Computed values

DFT-PBEsol predicts that CdMg3Sn2O8 in Imm2 has an E_f of -2.14 eV/atom. DFT-PBEsol gives hexagonal TiMoN2 in P-6m2 (biaxially strained by -1% in the (0001) plane) a density of states N(E) averaged over approximately EF ± 0.2 eV of 0.327 states/eV per atom, a mean Fermi velocity ⟨vF⟩ of 2.119 10⁵ m/s, an elastic strain energy of 4.738 meV per atom and an average in-plane stress (tensile positive) of -7.969 GPa. DFT-PBEsol gives monoclinic Li4ScNbN4 in P2/m (uniaxially strained by -2% along [100]) a mean atomic volume of 9.2 A^3/atom. DFT-r2SCAN predicts that orthorhombic RbKNiF5 in Cmcm has a total magnetic moment per atom of 0.12 μB per atom. PBE+U gives orthorhombic CdCrAlO4 in Imma a mean atomic volume of 11.4 A^3/atom. DFT (LDA) gives monoclinic Cd2Mn3O8 in C2/m (biaxially strained by -1.5% in the (010) plane) a mean atomic volume of 10.5 A^3/atom. In the lab, unstrained Cd2Mn3O8 (C2/m) shows a volume of 11.22 Å³/atom (diffraction). GFN1-xTB (tight binding) gives a sheet of W2Se3S (+0.5% biaxial strain in its plane) a hole conductivity effective mass (directional harmonic mean) of 0.777 m0, an elastic strain energy of 0.599 meV per atom and a mean normal membrane stress (tension positive) of 0.619 N/m. PBE+U predicts that Sr2NiGaO5 in Ima2 has an a of 15.78 Å, a unit cell dimension b of 5.822 Å and a cell parameter along the c axis of 5.398 Å. DFT (LDA) predicts that orthorhombic ordered Zr0.5Ti0.5TaSi in Amm2 (at a pressure of 9 GPa) has a mean atomic volume of 15.4 A^3/atom. DFT-PBEsol gives orthorhombic CoNiGe2 in Pmn2_1 a mean atomic volume of 12.9 A^3/atom. PBE+D3 gives 2H-SiC (uniaxially strained by -1.5% along [11-20]) (remark: without LO-TO splitting) an ω_max(Γ) of 833 cm^-1. In experiments on unstrained SiC (3C (zinc blende), F-43m), the highest zone-centre phonon is 797.5 cm⁻¹ (292 K, FTIR reflectance). DFT-PBEsol gives a sheet of WS2 (under an in-plane biaxial strain of -1%) a calculated minimum direct band gap of 2.093 eV. DFT-r2SCAN predicts that a sheet of ordered W0.5Mo0.5TeS (under an in-plane biaxial strain of +4.8%) has an E_vac − EF of 5.21 eV. PET-MAD-S 1.6 (machine-learned potential) predicts that orthorhombic TaWMoN3 in Amm2 has a mean atomic volume of 10.3 A^3/atom. PET-OMat-S (machine-learned potential) predicts that InSc4N5 in R-3m (remark: without LO-TO splitting) has an ω_max(Γ) of 630 cm^-1. DFT-PBE gives rhombohedral GeSiCSn in R3m (biaxially strained by -2.4% in the (10-10) plane) a calculated band gap of 0.00 eV. DFT (LDA) predicts that tetragonal HfTi2CN2 in I4mm has a density of states N(E) averaged over approximately EF ± 0.2 eV of 0.331 states/eV per atom. DFT-PBE predicts that cubic TiO2 in Fd-3m (biaxially strained by -1.2% in the (001) plane) has an electron effective mass of 0.94 m0. In the lab, unstrained TiO2 (anatase, I41/amd) shows an electron mass of 1 m_e (approximate). Stillinger-Weber (force field) gives Hg7S5Se2 in I-4m2 a lowest optical-branch frequency at the BZ center (negative for an imaginary mode) of 29.12 cm^-1. DFT-PBEsol gives Sr2HfRuO6 in C2/m (+3% biaxial strain in the (001) plane) a mean atomic volume of 13.1 A^3/atom. DFT-r2SCAN predicts that trigonal KMgBiH6 in P3m1 has a ρ of 3.195 g/cm³, a ⟨dNN⟩ of 1.914 Å, an a of 6.203 Å, a cell parameter along the c axis of 4.344 Å and a mean bond length between the Bi site and its 6 nearest neighbours of 2.551 Å. DFT-r2SCAN predicts that AgVO3 in Fd-3m has a ρ of 5.729 g/cm³, a ⟨dNN⟩ of 1.990 Å, an a of 9.862 Å and a mean bond length between the V site and its 6 nearest neighbours of 1.856 Å. Measurements on AgVO3 (orthorhombic) find a density of 5200 kg/m³. MACE-MPA-0 (machine-learned potential) gives tetragonal TiTaO4 in I-4m2 (uniaxially strained by -1% along [100]) an elastic strain energy of 0.112 meV per atom and a σ (uniaxial, tension positive) of -0.383 GPa. DFT-PBE predicts that hexagonal VRu3B4 in P6_3/m has an a of 7.263 Å and a cell parameter along the c axis of 3.516 Å.